First-principles data

Crystal & Symmetry & System & experimental value & Functional & Result \\
\hline
intermetallic MnCoPd₂Ni₈ & P-1 & under biaxial strain of +1.6% in the (001) plane & - & PBEsol+DMFT & largest lasting moment of a d shell in the paramagnet 3.815 μB; largest instantaneous moment of a d shell 3.925 μB \\
In2CS & P-4m2 & - & - & r2SCAN & calculated smallest direct gap 0.707 eV \\
C₈H₅ClN₄ & P-1 & pressurized to 4.5 GPa & - & r²SCAN+D3(BJ) & lowest optical phonon at the zone centre (negative if imaginary) 41.24 cm⁻¹ \\
C₆H₉NO₄S & P2₁/c & - & volume = 9.61 Å³/atom (163 K, diffraction) & HSE06+D3 & volume 9 Å³ per atom \\